At the BLYP level, Cu₂Rb₂S₄Ti (P4₂/mcm) shows an average volume per atom of 25.5 Å^3/atom. When it is measured, the volume is 22.95 Å³/atom (153 K, diffraction).